First-principles data

weberite Na₂NiGaF₇ by DFT-PBEsol (remark: not the ground state) => highest spin moment of any atom 1.677 μB
ScMnAsO (space group P4/nmm), neutral oxygen vacancy (VO), supercell size: 32 atoms by HISS => highest spin moment of any atom 4.373 μB
(1 1 0) gadolinium digermanate surface (space group C2/m), 16.6 Å thin film by DFT-PBEsol => highest spin moment of any atom 6.859 μB
LiHAlPO₅ (space group P1̄), neutral aluminum vacancy (VAl) (site 2 of 2), supercell size: 36 atoms by DFT-HSE06 (remark: doubtful: differences from other cells or methods may come from unequal k-meshes, smearings or other settings) => highest spin moment of any atom 0.427 μB
KAgReBr5Cl (space group P1) by DFT-HSE06 => highest spin moment of any atom 2.625 μB, ΔE_mix vs. P312 KAgReCl₆ and P312 KAgReBr₆ -0.614 meV atom⁻¹
rubidium iridium oxide (Rb₄IrO₄) (space group C2/m), (0 1 0) surface, 12.9 Å thin film by DFT-PBEsol (remark: doubtful: two programs disagree under PBEsol) => highest spin moment of any atom 1.201 μB
double perovskite Ca₂CoTeO₆ by DFT-r2SCAN (remark: doubtful: the cell isn't fully relaxed) => highest spin moment of any atom 2.637 μB; vs measured: ordered moment 2.37 μB (for Co, 2.2 K, neutron powder diffraction)
KMnF3 (space group P21/m) by DFT-r2SCAN (remark: not the ground state) => highest spin moment of any atom 4.623 μB; vs measured: KMnF3 (Pnma): ordered moment 4.8 μB (for Mn, 10 K, neutron powder diffraction)